Calculated properties

* RbCdBiI6 (space group P312), at 3 GPa: LDA volume 37.4 Å³ per atom
* monoclinic Mg<sub>5</sub>Zr (space group P2/m, #10): r2SCAN volume 22.2 Å³ per atom
* full-Heusler Co<sub>2</sub>GaTi, +3% biaxial strain in the (001) plane: LDA (remark: doubtful) volume 11.8 Å³ per atom [expt.: unstrained Co2GaTi (Fm-3m): volume 12.47 Å³/atom (diffraction)]
* monoclinic As<sub>5</sub>In<sub>6</sub>Sb (space group Cm, #8): HSE06 volume 30.0 Å³ per atom
* tetragonal Mg<sub>2</sub>ScY<sub>3</sub> (space group P4/mmm, #123), +3% uniaxial strain along [100]: PET-OMAD-S (machine-learned potential) volume 26.9 Å³ per atom
* B-type O<sub>3</sub>Sc<sub>2</sub> (space group C2/m, #12): HSE12s volume 10.9 Å³ per atom [expt.: O3Sc2 (Ia-3): volume 11.96 Å³/atom (diffraction)]
* orthorhombic HfO<sub>4</sub>Ti (space group Pmc2<sub>1</sub>, #26): HSE06 volume 18.4 Å³ per atom
* orthorhombic CdLa<sub>2</sub>Zn (space group Pmm2, #25): r²SCAN+rVV10 volume 26.8 Å³ per atom